compound	symmetry	system	theory	remark	cell volume per atom [Å^3/atom]	experiment
AlB3As4	Imm2	-	GFN1-xTB (tight binding)	doubtful: it relaxed to a cell whose proportions differ from the given one's by over 8%	16.7	-
tellurium-I	-	-	r²SCAN+D4	-	34.9	volume = 34.00 Å³/atom (diffraction)
orthorhombic Au₃Ag₃Sn₂	Pmm2	-	DFT (PBEsol)	-	18.3	-
orthorhombic Mg₅ZnP₂BiAs	Amm2	-	DFT (PBEsol)	doubtful	23.4	-
orthorhombic ordered Zr₀.₂₅Ti₀.₇₅O₂	C222	+1.5% biaxial strain in the (010) plane	GFN1-xTB (tight binding)	-	10.9	-
monoclinic MoCr₃O₈	Pm	-	PET-OMat-S (machine-learned potential)	-	11.6	-
trigonal TiSiO₄ (titanium orthosilicate)	P-3m1	-	DFT (PBEsol)	-	20.2	-
SnGe9	Imm2	at 2 GPa	PBE+D3	-	24.2	-
Ta3W2C5	Immm	-0.5% biaxial strain in the (001) plane	MACE-MPA-0 (machine-learned potential)	-	10.8	-
alpha-caesium antimony chloride	P321	at 8 GPa	DFT (PBEsol)	-	24.8	Cs3Sb2Cl9 (P321) at ambient pressure: volume = 33.68 Å³/atom (diffraction)
rhombohedral ordered Ge₀.₇₅Si₀.₂₅	R-3m	+2% biaxial strain in the (0001) plane	DFT (PBEsol)	-	22.7	-
tetragonal Ba₂HfPbO₆	P4/mmm	-2.4% uniaxial strain along [001]	r2SCAN meta-GGA	-	14.9	-